First-principles data

CuAl in P4/mmm, uniaxially strained by -2.25% along [110] by PBE (remark: without LO-TO splitting) => maximum zone-center phonon frequency (no LO-TO splitting) 259 cm^-1
CaMnBi2 in I-4m2 by PET-OMat-S (machine-learned potential) (remark: without LO-TO splitting) => maximum zone-center phonon frequency (no LO-TO splitting) 170 cm^-1
Zr₂Hf₂CN₂ in R3m by PBEsol => mean atomic volume 14 Å^3/atom
cristobalite-type BPO4 in I-4, +1.6% biaxial strain in the (001) plane by MACE-MPA-0+D3(BJ) (machine-learned potential) => mean atomic volume 11 Å^3/atom [measured: unstrained BPO4 (I-4): volume 10.38 Å³/atom (diffraction)]
β-Cu2P2O7 in C2/m, at 3 GPa by PBE => magnetic moment per atom 0.0 μB/atom
VOCl in Pmmn, under biaxial strain of +1.5% in the (001) plane by rVV10 => magnetic moment per atom 0.7 μB/atom
fluorite TiO₂ by PBEsol => K_0 270 GPa [measured: TiO2 (rutile, P42/mnm): bulk modulus 216 GPa (isothermal)]
Al2NP in R3m, -1.5% biaxial strain in the (0001) plane by PBE => cell length a 3.429 Å, unit cell dimension c 17.61 Å, density 2.748 g/cm3, nearest-neighbor distance averaged over all atoms 2.031 Å, shortest N–X distance (X in the first shell) 1.910 Å, longest N–neighbour distance in the first coordination sphere 2.049 Å